spinel zinc thiochromite
functional: revPBE
V/N: 18.4 Å³ per atom
experimental value: volume 17.78 Å³/atom (diffraction)